DFT results

crystal  symmetry  case  functional  remark  result  experimental value
zinc-blende beryllium selenide  F-43m  -  PBEsol on HSE06 bands + spin-orbit coupling  -  spherically averaged electron mobility μn (300 K) 479.1 cm²/(V s); isotropically averaged hole mobility (T = 300 K) 238.3 cm²/(V s)  -
rock-salt MgSe  Fm-3m  -1.2% uniaxial strain along [001]  PBEsol on HSE06 bands + spin-orbit coupling  -  spherically averaged electron mobility μn (300 K) 141.7 cm²/(V s); electron mobility μe in the loading direction at T = 300 K 115.8 cm²/(V s); μn (⊥ stress, avg., 300 K) 154.7 cm²/(V s); isotropically averaged hole mobility (T = 300 K) 25.14 cm²/(V s); hole mobility parallel to the applied stress at 300 K 22.28 cm²/(V s); average hole mobility perpendicular to the stress at 300 K 26.56 cm²/(V s)  -
LiTaIrAl  F-43m  -  PBEsol on HSE06 bands + spin-orbit coupling  -  spherically averaged electron mobility μn (300 K) 353.4 cm²/(V s); isotropically averaged hole mobility (T = 300 K) 514.1 cm²/(V s)  -
MgCdTe2  P-4m2  +1.2% biaxial strain in the (001) plane  PBEsol on HSE06 bands + spin-orbit coupling  -  spherically averaged electron mobility μn (300 K) 541.5 cm²/(V s); mean electron mobility in the plane of strain at 300 K 550.7 cm²/(V s); electron mobility μ⊥ (perpendicular to the strained plane, T = 300 K) 523.2 cm²/(V s); isotropically averaged hole mobility (T = 300 K) 47.77 cm²/(V s); average hole mobility in the strained plane at 300 K 45.17 cm²/(V s); hole mobility μ⊥ at 300 K (perpendicular to the strain plane) 52.96 cm²/(V s)  -
Ca2SSe  P4/mmm  -1.5% biaxial strain in the (001) plane  PBEsol on HSE06 bands + spin-orbit coupling  -  spherically averaged electron mobility μn (300 K) 73.65 cm²/(V s); mean electron mobility in the plane of strain at 300 K 74.95 cm²/(V s); electron mobility μ⊥ (perpendicular to the strained plane, T = 300 K) 71.06 cm²/(V s); isotropically averaged hole mobility (T = 300 K) 42.17 cm²/(V s); average hole mobility in the strained plane at 300 K 48.55 cm²/(V s); hole mobility μ⊥ at 300 K (perpendicular to the strain plane) 29.41 cm²/(V s)  -
GaBNAs  P-6m2  +0.5% biaxial strain in the (0001) plane  PBEsol on HSE06 bands + spin-orbit coupling  -  spherically averaged electron mobility μn (300 K) 1579 cm²/(V s); mean electron mobility in the plane of strain at 300 K 2244 cm²/(V s); electron mobility μ⊥ (perpendicular to the strained plane, T = 300 K) 249.8 cm²/(V s); isotropically averaged hole mobility (T = 300 K) 743.6 cm²/(V s); average hole mobility in the strained plane at 300 K 1063 cm²/(V s); hole mobility μ⊥ at 300 K (perpendicular to the strain plane) 104.1 cm²/(V s)  -
MgTe (magnesium telluride)  F-43m  -  PBEsol on HSE06 bands + spin-orbit coupling  -  spherically averaged electron mobility μn (300 K) 435.8 cm²/(V s); isotropically averaged hole mobility (T = 300 K) 30.52 cm²/(V s)  -
LiScAuGa  F-43m  -  PBEsol on HSE06 bands + spin-orbit coupling  -  spherically averaged electron mobility μn (300 K) 82.22 cm²/(V s); isotropically averaged hole mobility (T = 300 K) 231.7 cm²/(V s)  -
InGaAl2N4  P-42m  under biaxial strain of +1% in the (001) plane  PBEsol on HSE06 bands + spin-orbit coupling  -  spherically averaged electron mobility μn (300 K) 1082 cm²/(V s); mean electron mobility in the plane of strain at 300 K 1125 cm²/(V s); electron mobility μ⊥ (perpendicular to the strained plane, T = 300 K) 995.2 cm²/(V s); isotropically averaged hole mobility (T = 300 K) 43.98 cm²/(V s); average hole mobility in the strained plane at 300 K 44.82 cm²/(V s); hole mobility μ⊥ at 300 K (perpendicular to the strain plane) 42.30 cm²/(V s)  -
Sr2MgS3  P-3m1  -  PBEsol on HSE06 bands + spin-orbit coupling  -  spherically averaged electron mobility μn (300 K) 53.04 cm²/(V s); electron mobility perpendicular to the c axis at 300 K 54.58 cm²/(V s); c-axis electron mobility at 300 K 49.95 cm²/(V s)  -
MgAl2GeN4  I-42m  under biaxial strain of -1.5% in the (100) plane  PBEsol on HSE06 bands + spin-orbit coupling  -  spherically averaged electron mobility μn (300 K) 394.9 cm²/(V s); mean electron mobility in the plane of strain at 300 K 365.9 cm²/(V s); electron mobility μ⊥ (perpendicular to the strained plane, T = 300 K) 452.7 cm²/(V s)  -
wurtzite cadmium(II) selenide  P63mc  -2.25% uniaxial strain parallel to [11-20]  PBEsol on HSE06 bands + spin-orbit coupling  -  spherically averaged electron mobility μn (300 K) 729.8 cm²/(V s); electron mobility μe in the loading direction at T = 300 K 717.3 cm²/(V s); μn (⊥ stress, avg., 300 K) 736.0 cm²/(V s); isotropically averaged hole mobility (T = 300 K) 53.21 cm²/(V s); hole mobility parallel to the applied stress at 300 K 92.75 cm²/(V s); average hole mobility perpendicular to the stress at 300 K 33.44 cm²/(V s)  unstrained CdSe (P63mc): electron mobility 650 cm²/(V s) (295 K), hole mobility 50 cm²/(V s) (300 K)
Mg3ZnO4  Cmmm  -  PBEsol on HSE06 bands + spin-orbit coupling  -  spherically averaged electron mobility μn (300 K) 243.6 cm²/(V s)  -
MgCdSeTe  R3m  -  PBEsol on HSE06 bands + spin-orbit coupling  doubtful  spherically averaged electron mobility μn (300 K) 468.9 cm²/(V s); electron mobility perpendicular to the c axis at 300 K 463.7 cm²/(V s)  -
InAl3N4  R3m  -  PBEsol on HSE06 bands + spin-orbit coupling  -  spherically averaged electron mobility μn (300 K) 619.1 cm²/(V s); electron mobility perpendicular to the c axis at 300 K 572.4 cm²/(V s); c-axis electron mobility at 300 K 712.4 cm²/(V s); mean electron mobility in the plane of strain at 300 K 572.4 cm²/(V s); electron mobility μ⊥ (perpendicular to the strained plane, T = 300 K) 712.4 cm²/(V s); isotropically averaged hole mobility (T = 300 K) 26.21 cm²/(V s)  -
ScLiSSe  R3m  -  PBEsol on HSE06 bands + spin-orbit coupling  -  spherically averaged electron mobility μn (300 K) 18.65 cm²/(V s); electron mobility perpendicular to the c axis at 300 K 22.90 cm²/(V s); c-axis electron mobility at 300 K 10.15 cm²/(V s); isotropically averaged hole mobility (T = 300 K) 56.61 cm²/(V s); basal-plane hole mobility at 300 K 77.93 cm²/(V s); 300 K hole mobility along the crystallographic c axis 13.96 cm²/(V s)  -